NbGa7Sb8 (F-43m, No. 216) by r²SCAN → calculated band gap Eg 0.31 eV
Ba2InNbO6 (Fm-3m, No. 225) by HSE → calculated band gap Eg 5.20 eV
α-Mg2SiO4 by HSE → calculated band gap Eg 6.73 eV; vs observed: band gap = 8.4 eV (forsterite, single crystal)
GaAl5Sb2As4 (P-4m2, No. 115) by DD-r2SCANH with spin-orbit coupling → calculated band gap Eg 1.38 eV
InGaAl2Te6 (P21) by HSE → calculated band gap Eg 2.07 eV
Cr3SnC6SbTe2 (P3m1) by SCAN → calculated band gap Eg 0.00 eV
orthorhombic antiperovskite Ba3SiO by HSE → calculated band gap Eg 0.60 eV; vs observed: band gap = 0.62 eV (orthorhombic inverse perovskite, ceramic, 300 K, diffuse reflectance)
Si3S5 (P-1, No. 2) by HSE → calculated band gap Eg 2.89 eV
Ag4WS5 (I-4, No. 82) by HSE → calculated band gap Eg 1.08 eV
Al3NbO4(PO4)2 (C222_1, No. 20) by DD-r2SCANH with spin-orbit coupling → calculated band gap Eg 9.91 eV
Ca8Ga12O25(O2) (Amm2, No. 38) by HSE → calculated band gap Eg 4.19 eV
HgTi15O32 (P-1, No. 2) by r2SCANh → calculated band gap Eg 1.49 eV
AcCuSb2 (I4/mmm, No. 139) by GGA-PBEsol → calculated band gap Eg 0.00 eV
InGa3Sb2As2 (C2) by HSE → calculated band gap Eg 0.77 eV
NbO(PO4) (P2_1/c, No. 14) by HSE → calculated band gap Eg 4.07 eV
Hf2TaNbC4 (P2/m, No. 10) by r²SCAN → calculated band gap Eg 0.00 eV
Sr24As28Te27 (Pm, No. 6) by HSE → calculated band gap Eg 0.85 eV
Ba4SrH4(CN2)3 (P4/mbm, No. 127) by HSE → calculated band gap Eg 3.30 eV
Cu2BeSiTe4 (Pmn2_1, No. 31) by HSE → calculated band gap Eg 0.94 eV
Sr2LaAlO5 (C2, No. 5) by HSE → calculated band gap Eg 5.34 eV
ZnH2 (I-42d, No. 122) by HSE → calculated band gap Eg 4.63 eV
Rb2NbO3 (C2/m, No. 12) by HSE → calculated band gap Eg 1.81 eV
LaNiO2(O2) (P-1, No. 2) by r2SCAN+U → calculated band gap Eg 1.05 eV
RbGa4Ge (Pmn2_1, No. 31) by r2SCAN+rVV10 → calculated band gap Eg 0.00 eV